{"formula": "strontium calcium lead selenide (SrCaPb2Se4)", "sg": "Imma", "xc": "MACE-MPA-0 (machine-learned potential)", "lowest zone-center optical phonon frequency (negative if imaginary) [cm-1]": 34.89}
{"formula": "CuBiSeTe", "sg": "R-3m", "xc": "r2SCAN+D3(BJ)", "volume per atom [Å^3/atom]": 26.5}
{"formula": "Lu2Mn2O3Se2", "sg": "I4/mmm", "xc": "HSE06", "remark": "not the ground state", "total magnetic moment per atom [μB per atom]": 1.11}
{"formula": "MnRu2PtNi4 intermetallic", "sg": "P4/mmm", "case": "on the lattice of MnFe2PtNi4", "xc": "r²SCAN", "computed band-gap energy [eV]": 0.00}
{"formula": "COSe", "sg": "R3m", "xc": "vdW-DF2", "Voigt–Reuss–Hill shear modulus [GPa]": 3.96, "Hill Young's modulus EH [GPa]": 10.15, "single-crystal elastic constant C11 [GPa]": 10.74, "single-crystal elastic constant C12 [GPa]": 4.79, "single-crystal elastic constant C13 [GPa]": 2.14}
{"formula": "TiGe2O6", "sg": "P-31m", "xc": "HSE06", "computed band-gap energy [eV]": 3.73}
{"formula": "chromium tantalum niobium germanide (CrTa4NbGe6)", "sg": "P2/m", "xc": "GGA-PBEsol", "bulk modulus B [GPa]": 147}
{"formula": "barium bismuth tantalum oxide (Ba2BiTaO6)", "sg": "Pmm2", "case": "-1% uniaxial strain along [010]", "xc": "HSE06@PBE", "computed band-gap energy [eV]": 3.01, "observed": "Ba2BiTaO6 (R-3): band gap = 3.2 eV (film, 40 nm, optical absorption)"}
{"formula": "Ba2TaGeO6", "sg": "P4/mmm", "xc": "MS-PBEl", "DOS within ~0.2 eV of EF [states/eV per atom]": 0.073}
{"formula": "C8H18N4O6", "sg": "P2_1/c", "xc": "r2SCAN+D3(BJ)", "shortest center-to-vertex distance in the H coordination polyhedron [Å]": 1.016, "longest H bond length in the first coordination shell [Å]": 1.093}
{"formula": "Ca2Au2Cu3", "sg": "C2/m", "xc": "PET-MAD-S 1.6 (machine-learned potential)", "lowest zone-center optical phonon frequency (negative if imaginary) [cm-1]": 56.91}
{"formula": "MnFe2Pd2Ni7 intermetallic", "sg": "Pmm2", "case": "+3% biaxial strain in the (001) plane, other dimensions held", "xc": "MACE-MPA-0 (machine-learned potential)", "E(ε) − E(0) [meV per atom]": 24.37, "avg. in-plane stress (+ = tension) [GPa]": 9.880}
{"formula": "magnesium cadmium zinc sulfide (Mg2CdZnS4)", "sg": "P3m1", "case": "P3m1 order with 30% unlike pairs", "xc": "r²SCAN", "computed band-gap energy [eV]": 2.43}
{"formula": "Fe6SiGe", "sg": "P4/mmm", "case": "spins alternating (100) planes", "xc": "PBEsol+SOC", "total magnetic moment per atom [μB per atom]": 0.12}
{"formula": "cesium thulium sulfide (CsTmS2)", "sg": "R-3m", "case": "+2% biaxial strain in the (0001) plane", "xc": "GGA-PBEsol", "out-of-plane strain normal to (0001) [%]": -1.154}
{"formula": "strontium lanthanum copper sulfide (SrLaCuS3)", "sg": "Cmcm", "xc": "optB86b-vdW", "computed smallest direct gap [eV]": 1.634, "observed": "SrLaCuS3 (alloy, Pnma): band gap = 1.86 eV (diffuse reflectance)"}
{"formula": "Ta3Cr5 intermetallic", "sg": "P4/mmm", "xc": "GGA-PBEsol", "DOS within ~0.2 eV of EF [states/eV per atom]": 0.607}
{"formula": "Co3PdNi2", "sg": "P2/m", "xc": "GGA-PBEsol", "remark": "without LO-TO splitting", "highest Γ-point phonon frequency [cm-1]": 294}
{"formula": "Cu2Te", "sg": "P4/nmm", "xc": "vdW-DF3-opt2", "DOS within ~0.2 eV of EF [states/eV per atom]": 0.280, "total-energy difference E − E_C2/m [meV per atom]": 77.30}
{"formula": "InGa3Tl4Se8", "sg": "P3m1", "case": "+0.5% biaxial strain in the (0001) plane", "xc": "r2SCAN+D3(BJ)", "cell length a [Å]": 3.977, "D_calc [g/cm^3]": 6.504, "mean distance to the closest neighbouring atom [Å]": 2.607, "shortest center-to-vertex distance in the In coordination polyhedron [Å]": 2.628, "longest In bond length in the first coordination shell [Å]": 2.788, "out-of-plane strain normal to (0001) [%]": -0.418}
{"formula": "Mg2Ni intermetallic", "sg": "I4/mcm", "xc": "PET-OMat-S (machine-learned potential)", "bulk modulus B [GPa]": 61}
{"formula": "cerium cobalt arsenide (CeCoAs2)", "sg": "P4/nmm", "xc": "PBEsol+SOC", "max. atomic spin moment ms [μ_B]": 0.574, "magnitude of the largest atomic orbital magnetic moment [μ_B]": 0.047}
{"formula": "MgCdZnHgS4", "sg": "I-4", "xc": "r²SCAN", "volume per atom [Å^3/atom]": 23.2}
{"formula": "Nb3Fe2Cu intermetallic", "sg": "P4/mmm", "case": "on the lattice of Hf3Fe2Cu", "xc": "r²SCAN", "total magnetic moment per atom [μB per atom]": 0.47}
{"formula": "aluminum indium bismuth selenide (AlInBi4Se8)", "sg": "P2/m", "case": "+2% uniaxial strain along [100], other dimensions held", "xc": "r²SCAN", "DOS within ~0.4 eV of EF [states/eV per atom]": 0.362, "E(ε) − E(0) [meV per atom]": 1.817, "applied uniaxial stress (σ > 0 for tension) [GPa]": 0.897}
{"formula": "cesium palladium mercury chloride (Cs2PdHg2Cl8)", "sg": "C2/m", "xc": "r²SCAN", "me* [mₑ]": 2.23}
{"formula": "TiCoNiAl intermetallic", "sg": "F-43m", "xc": "r²SCAN", "remark": "doubtful", "total magnetic moment per atom [μB per atom]": 0.50}
{"formula": "La2PdZnAs2O2", "sg": "P-4m2", "xc": "WC", "computed band-gap energy [eV]": 0.00}
{"formula": "magnesium cadmium mercury telluride (MgCd2HgTe4)", "sg": "P3m1", "case": "P3m1 order with 30% unlike pairs", "xc": "LDA", "energy difference ΔE with respect to the P3m1 arrangement having 20% dissimilar-atom pairs [meV per atom]": -0.414}
{"formula": "CaGeAs2O8", "sg": "C2/m", "xc": "GGA-PBEsol", "bulk modulus B [GPa]": 71}
{"formula": "Fe2PtPd3Rh2 intermetallic", "sg": "Pmmm", "xc": "GGA-PBEsol", "DOS within ~0.2 eV of EF [states/eV per atom]": 0.968, "degree of spin polarisation around EF [%]": -5.84, "max. atomic spin moment ms [μ_B]": 3.146}
{"formula": "Mn2GeSe4", "sg": "I-42m", "case": "-2.4% uniaxial strain along [001]", "xc": "GGA-PBEsol", "remark": "doubtful", "hole eff. mass (directional harmonic avg.) [mₑ]": 2.224}